Computed values

crystal & space group & system & theory & remark & result & experiment \\
\hline
TaMoN2 & Pmm2 & - & DFT-PBE & - & density of states within about 0.2 eV of the Fermi energy 0.400 states/eV per atom; avg. Fermi velocity v$_{F}$ 4.298 10⁵ m/s & - \\
Ga$_{4}$As$_{3}$Bi & No. 25 & P = 4 GPa & DFT (LDA) & - & density of states within about 0.2 eV of the Fermi energy 0.015 states/eV per atom & - \\
Fe$_{4}$P & No. 221 & - & PW91 & - & density of states within about 0.2 eV of the Fermi energy 1.227 states/eV per atom; spin polarization near the Fermi level -33.33 %; largest local spin magnetic moment μ$_{spin}$ 3.147 μ_B & - \\
CuBiOTe & No. 129 & +2% (100) biaxial strain & DFT (LDA) & doubtful & density of states within about 0.2 eV of the Fermi energy 0.135 states/eV per atom & - \\
ε-FeSi-type nickel monosilicide & - & under uniaxial strain of -1% in the [001] direction & DFT-r2SCAN & - & density of states within about 0.2 eV of the Fermi energy 0.308 states/eV per atom & - \\
CoPdNi$_{2}$Ge$_{4}$ & No. 6 & biaxially strained by -3.6% in the (001) plane, cell otherwise fixed & r2SCAN+rVV10 & - & density of states within about 0.2 eV of the Fermi energy 0.277 states/eV per atom & - \\
MnCo$_{3}$ & No. 221 & - & DFT (LDA) & - & density of states within about 0.2 eV of the Fermi energy 1.397 states/eV per atom; avg. Fermi velocity v$_{F}$ 2.779 10⁵ m/s; spin polarization near the Fermi level 37.20 %; largest local spin magnetic moment μ$_{spin}$ 1.756 μ_B & Co0.75Mn0.25 (alloy, Fm-3m): ordered moment 0.6 μB (for Co, average moment) \\
CdIn$_{2}$SnO$_{6}$ & No. 187 & - & DFT (LDA) & - & density of states within about 0.2 eV of the Fermi energy 0.099 states/eV per atom & - \\
NiFe & R-3m & +1% uniaxial strain along [0001], other dimensions held & DFT-PBEsol & - & density of states within about 0.2 eV of the Fermi energy 0.887 states/eV per atom; avg. Fermi velocity v$_{F}$ 3.567 10⁵ m/s; spin polarization near the Fermi level -48.86 %; largest local spin magnetic moment μ$_{spin}$ 2.447 μ_B; strain energy per atom 1.170 meV atom⁻¹; uniaxial tensile stress (negative in compression) 4.072 GPa & unstrained Fe0.5Ni0.5 (alloy, Fm-3m): ordered moment 2.54 μB (single crystal, for Fe, 300 K, disordered, neutron scattering) \\
LuAgSn & No. 189 & cell parameters taken from ScAgSn & DFT-r2SCAN & - & density of states within about 0.2 eV of the Fermi energy 0.132 states/eV per atom & - \\
Ti$_{2}$WAl$_{5}$ & No. 25 & +2% (001) biaxial strain & DFT (LDA) & - & density of states within about 0.2 eV of the Fermi energy 0.561 states/eV per atom & - \\
K$_{2}$CoNiO$_{4}$ & No. 164 & - & DFT-PBE & doubtful & density of states within about 0.2 eV of the Fermi energy 0.287 states/eV per atom; spin polarization near the Fermi level 72.89 % & - \\
C15 HfMo$_{2}$ & - & under uniaxial strain of +1% in the [110] direction & TPSS & - & density of states within about 0.2 eV of the Fermi energy 0.526 states/eV per atom & - \\
TaSiC2 & P3m1 & +0.75% shear strain between [11-20] and [1-100] & DFT-PBE & - & density of states within about 0.2 eV of the Fermi energy 0.486 states/eV per atom; avg. Fermi velocity v$_{F}$ 3.314 10⁵ m/s & - \\
D019 Ti$_{3}$Sn & No. 194 & +3% [11$\bar{2}$0]/[0001] shear strain & DFT-PBEsol & - & density of states within about 0.2 eV of the Fermi energy 1.029 states/eV per atom; strain energy per atom 1.094 meV atom⁻¹; σ$_{shear}$ 0.711 GPa & - \\
Pb2CoZnS4 & P4/mmm & at 1 GPa & WC & - & density of states within about 0.2 eV of the Fermi energy 0.570 states/eV per atom; spin polarization near the Fermi level -74.46 %; largest local spin magnetic moment μ$_{spin}$ 1.420 μ_B & - \\
Pt$_{2}$NI & No. 115 & - & DFT-r2SCAN & - & density of states within about 0.2 eV of the Fermi energy 0.371 states/eV per atom; avg. Fermi velocity v$_{F}$ 2.857 10⁵ m/s & - \\
NbWAsP3 & Cm & -1.2% biaxial strain in the (001) plane & DFT-PBEsol & - & density of states within about 0.2 eV of the Fermi energy 0.367 states/eV per atom; strain energy per atom 4.467 meV atom⁻¹; half-trace of the in-plane stress tensor (compression negative) -3.849 GPa & - \\
NiAs-type molybdenum mononitride & No. 194 & - & SCAN & doubtful: the k-mesh, or the interpolation on it, may be too coarse & density of states within about 0.2 eV of the Fermi energy 0.447 states/eV per atom & - \\
HfTiSi4 & Amm2 & +1.2% uniaxial strain along [100] & DFT-PBEsol & - & density of states within about 0.2 eV of the Fermi energy 0.234 states/eV per atom; strain energy per atom 1.577 meV atom⁻¹; uniaxial tensile stress (negative in compression) 3.036 GPa & - \\
ordered Pt$_{2}$Ge$_{0.5}$Si$_{0.5}$ & No. 187 & P = 2.5 GPa & DFT-PBEsol & - & density of states within about 0.2 eV of the Fermi energy 0.471 states/eV per atom & - \\
PbGe & No. 156 & - & DFT-PBE & - & density of states within about 0.2 eV of the Fermi energy 0.366 states/eV per atom & - \\
NbWS3Se & P3m1 & +1% uniaxial strain along [11-20] & optB86b-vdW & - & density of states within about 0.2 eV of the Fermi energy 0.453 states/eV per atom & - \\
BaPbNb$_{2}$O$_{6}$ & No. 123 & - & DFT-PBEsol & - & density of states within about 0.2 eV of the Fermi energy 0.299 states/eV per atom & - \\
rock-salt SnAs & Fm-3m & +3.6% shear strain between [110] and [001] & LDA (VWN) & - & density of states within about 0.2 eV of the Fermi energy 0.335 states/eV per atom; avg. Fermi velocity v$_{F}$ 14.21 10⁵ m/s & - \\
bcc rubidium & - & - & DFT-r2SCAN & - & density of states within about 0.2 eV of the Fermi energy 0.826 states/eV per atom; avg. Fermi velocity v$_{F}$ 8.177 10⁵ m/s & - \\
1T-TiSe2 & P-3m1 & at 2 GPa & PBE+D3(BJ) & - & density of states within about 0.2 eV of the Fermi energy 0.316 states/eV per atom; avg. Fermi velocity v$_{F}$ 4.485 10⁵ m/s; Drude ħω_p (rms average over x, y and z) 3.098 eV; ħω_p,ab 3.393 eV; free-carrier plasma energy in the c direction 2.401 eV; mean ρ$_{0}$ × λ over crystal directions 26.36 10⁻¹⁶ Ω m² & TiSe2 (P-3m1) at ambient pressure: plasma energy 0.992 eV (single crystal, in the basal plane, 300 K, Drude-Lorentz fit to infrared reflectance) \\
Sr$_{2}$CuCl$_{4}$I$_{2}$ & No. 139 & P = 3 GPa & DFT-r2SCAN & - & density of states within about 0.2 eV of the Fermi energy 0.240 states/eV per atom & - \\
TiTa$_{2}$Nb$_{2}$N$_{5}$ & No. 160 & P = 12 GPa & DFT-r2SCAN & - & density of states within about 0.2 eV of the Fermi energy 0.422 states/eV per atom & - \\
Sr2N & R-3m & on the lattice of Ca2N & revPBE & - & density of states within about 0.2 eV of the Fermi energy 0.347 states/eV per atom; avg. Fermi velocity v$_{F}$ 4.265 10⁵ m/s & - \\
La$_{2}$FeAlO$_{6}$ & No. 148 & under uniaxial strain of -4.5% in the [0001] direction & DFT-PBE & - & density of states within about 0.2 eV of the Fermi energy 0.266 states/eV per atom; spin polarization near the Fermi level -1.45 %; largest local spin magnetic moment μ$_{spin}$ 3.745 μ_B & - \\
hexagonal cesium chromium trichloride & No. 194 & collinear AFM, moments changing sign from one (0001) plane to the next & DFT-PBE & - & density of states within about 0.2 eV of the Fermi energy 1.064 states/eV per atom; largest local spin magnetic moment μ$_{spin}$ 3.540 μ_B; energy referenced to the state obtained from a ferromagnetic (FM) initial guess -2.69 meV per Cr atom & CsCrCl3 (phase not stated): ordered moment 3.2 μB (for Cr, neutron diffraction) \\